Computed values

r2SCAN meta-GGA predicts that chromium arsenide (space group P6₃/mmc, No. 194) has a volume of 17.0 Å³/atom. In the lab, CrAs (Pnma) shows a volume of 15.57 Å³/atom (diffraction). DFT (PBE) predicts that SnSiGe (space group Cm, No. 8) has a volume of 26.3 Å³/atom. DFT (PBEsol) gives Na₂TlBC₂ (space group P6̄m2, No. 187) a volume of 15.3 Å³/atom. DFT (PBEsol) predicts that rock-salt LiCl (space group Fm-3m) has a volume of 16.2 Å³/atom. When it is measured, the volume is 17.00 Å³/atom (diffraction). r²SCAN+D4 gives cubic cadmium fluoride a volume of 12.9 Å³/atom. When CdF2 (Fm-3m) is measured, the volume is 13.03 Å³/atom (diffraction). DFT (PBEsol) predicts that lead bromide (space group P4₂/mnm, No. 136) (-1% biaxial strain in the (001) plane) has a volume of 37.1 Å³/atom. As measured, unstrained PbBr2 (Pnma) has a volume of 30.32 Å³/atom (diffraction). DFT (PBE) predicts that Sn₃Si (space group R3m, No. 160) has a volume of 32.2 Å³/atom. DFT (PBE) gives Hf₃ZrTiN₅ (space group Imm2, No. 44) a volume of 11.4 Å³/atom. revPBE predicts that high quartz (silica) has a volume of 14.2 Å³/atom. As measured, it has a volume of 13.23 Å³/atom (diffraction). DFT (PBE) gives pyrochlore lanthanum dititanate (space group Fd3̄m, No. 227) a volume of 13.2 Å³/atom. In experiments on La2Ti2O7 (P21), the volume is 12.65 Å³/atom (diffraction). DFT (PBEsol) gives GaAlNP (space group Cm, No. 8) (-2% biaxial strain in the (010) plane) a volume of 14.6 Å³/atom. PET-OMAD-S (machine-learned potential) gives Hg3S2Se (space group P-3m1) a volume of 21.1 Å³/atom. DFT (PBEsol) gives RbAlO2 (space group Fd-3m) a volume of 16.5 Å³/atom. As measured, it has a volume of 15.47 Å³/atom (diffraction). PET-OMAD-S+D3(BJ) (machine-learned potential) predicts that PbBi2Nb2O9 (space group I4/mmm) (at 16 GPa) has a volume of 11.8 Å³/atom. Experiment gives PbBi2Nb2O9 (I4/mmm) at ambient pressure a volume of 13.78 Å³/atom (diffraction). SevenNet-0 (machine-learned potential) gives MgZnS₂ (space group R3̄m, No. 166) a volume of 17.2 Å³/atom. SevenNet-0 (machine-learned potential) gives In₂GaAlN₄ (space group I4̄, No. 82) a volume of 13.4 Å³/atom. PET-OMat-S (machine-learned potential) gives CaPd2P2 (space group I4/mmm) a volume of 17.0 Å³/atom. rSCAN predicts that TiTaMo₆ (space group P4/mmm, No. 123) (at 3 GPa) has a volume of 15.7 Å³/atom. r²SCAN+rVV10 predicts that SnSi₂Ge₃ (space group P3m1, No. 156) has a volume of 23.6 Å³/atom. MACE-MPA-0 (machine-learned potential) gives AlGaB₂N₄ (space group Amm2, No. 38) (+1% uniaxial strain along [001]) a volume of 8.4 Å³/atom. DFT-LDA gives galena (PbS) (space group Fm-3m) a volume of 24.8 Å³/atom. Measurements on it find a volume of 26.06 Å³/atom (250 K, diffraction). SevenNet-0 (machine-learned potential) gives SnGe₃S₄ (space group Cmmm, No. 65) a volume of 21.4 Å³/atom. PET-OMat-S (machine-learned potential) predicts that CoPd (space group Pmmn, No. 59) (+1.5% biaxial strain in the (010) plane) has a volume of 13.4 Å³/atom. PET-OMat-S (machine-learned potential) gives Ta₃VO₁₀ (space group Pm, No. 6) (+1.2% biaxial strain in the (001) plane) a volume of 13.9 Å³/atom. MEAM (force field) gives hcp magnesium (-3.6% biaxial strain in the (11-20) plane) a volume of 22.3 Å³/atom. As measured, unstrained Mg (P63/mmc) has a volume of 23.79 Å³/atom (diffraction). CHGNet 0.3.0 (machine-learned potential) predicts that Fe₂PBi (space group P6̄m2, No. 187) (at 5 GPa) has a volume of 15.3 Å³/atom. r2SCAN meta-GGA predicts that ZrTiTa₂Si₂ (space group Amm2, No. 38) (at 6 GPa) has a volume of 16.3 Å³/atom. r²SCAN+SOC predicts that SnSi₂CGe₂ (space group P3m1, No. 156) has a volume of 19.5 Å³/atom. MACE-MPA-0+D3(BJ) (machine-learned potential) predicts that Mo₂S₃Te (space group P6̄m2, No. 187) (+1% biaxial strain in the (0001) plane) has a volume of 19.3 Å³/atom. PET-MAD-S 1.6 (machine-learned potential) predicts that 10H-zinc sulfide (space group P6₃mc, No. 186) (+1.5% uniaxial strain along [0001]) has a volume of 19.7 Å³/atom. As measured, unstrained ZnS (10-layer polytype, P63mc) has a volume of 19.76 Å³/atom (diffraction). MACE-MPA-0 (machine-learned potential) gives Zr2FeBiTe2 (space group P-4m2) (+1.5% biaxial strain in the (001) plane) a volume of 23.3 Å³/atom. PET-OMat-S (machine-learned potential) predicts that GeSc2SeTe3 (space group Imm2) has a volume of 28.2 Å³/atom.